DFT-PBEsol gives WC-type MoN in P$\bar{6}$m2, hexagonal a calculated density of 9.211 g/cm3, an average distance from each atom to its closest neighbor of 2.167 Å, a length of lattice vector a of 2.846 Å, a unit cell dimension c of 2.826 Å and a shortest interatomic distance involving Mo of 2.167 Å. Experiment gives it a = 2.86, c = 2.8 Å (Bh (WC type)). Experiment gives MoN (hexagonal) a density of 9.2 g/cm³ (298 K).
rev-vdW-DF2 gives CdSe$_2$Sn in P4mm, tetragonal an average volume per atom of 27.2 Å^3/atom.
DFT-PBE gives Pb3Se2Te in C2/m (Immm order) an average volume per atom of 31.7 Å^3/atom.
RPBE predicts that NbMo in R-3m has an electronic DOS in a window of about ±0.2 eV centered on the Fermi energy of 0.931 states/eV per atom.
MACE-MPA-0 (machine-learned potential) gives NbNi$_2$Sc in Pm, monoclinic (+3% uniaxial strain along [001], other dimensions held) an energy relative to the unstrained structure of 7.258 meV/atom and a tension-positive uniaxial stress of 4.898 GPa.
PBE+D3(BJ) gives WSTe in Cm (-1.6% uniaxial strain along [100]) (remark: doubtful) an effective mass of electrons of 0.54 m₀.
GFN1-xTB (tight binding) predicts that ordered Si$_{0.5}$Sn$_{0.5}$ in R3m, rhombohedral has an average volume per atom of 27.4 Å^3/atom.
DFT (LDA) predicts that Ga$_2$N$_3$Sc in P3m1, trigonal has a second-order elastic constant C$_{33}$ of 311.3 GPa and a second-order elastic constant C$_{44}$ of 52.65 GPa.
DFT-PBE predicts that PbSi4CGe4 in Imm2 has an average volume per atom of 21.2 Å^3/atom.
SevenNet-l3i5+D3(BJ) (machine-learned potential) gives CdZnSeTe in Pmm2 (-1.6% biaxial strain in the (100) plane) (remark: without LO-TO splitting) an ω$_{max}$(Γ) of 199 cm-1.
SCAN predicts that rock-salt HfC in Fm-3m has an average volume per atom of 12.3 Å^3/atom.
PET-OMAD-S (machine-learned potential) predicts that VNb5N6 in P-6m2 (-2% biaxial strain in the (11-20) plane) has an energy relative to the unstrained structure of 14.69 meV/atom and a mean in-plane stress (negative in compression) of -11.78 GPa.
PET-OMAD-S (machine-learned potential) predicts that AuZn$_3$ in Pm$\bar{3}$m, cubic has a Voigt–Reuss–Hill shear modulus of 23.18 GPa, a polycrystalline Young's modulus (Hill) of 65.37 GPa, a second-order elastic constant C$_{11}$ of 141.1 GPa, a second-order elastic constant C$_{12}$ of 111.6 GPa and a second-order elastic constant C$_{44}$ of 31.39 GPa.
DFT-PBE gives H-BLaO$_3$ a frequency of the lowest Γ-point optical mode (negative values denote imaginary frequencies) of 49.75 cm-1, a mean high-frequency relative permittivity of 3.686 and a mean long-wavelength refractive index of 1.920. Measurements on BLaO3 (Pnma) find a refractive index of 1.877 (powder, at 589 nm, middle principal value, grain immersion in white light).
MS2 gives a two-dimensional (2D) nanosheet of S$_2$W (+3% biaxial strain in its plane) an energy relative to the unstrained structure of 28.86 meV/atom and an average in-plane stress σ$_{2D}$ (+ tensile, − compressive) of 5.127 N/m.
PET-MAD-S 1.6 (machine-learned potential) predicts that Heusler AlRu$_2$Ta in Fm$\bar{3}$m, cubic has an average volume per atom of 14.5 Å^3/atom.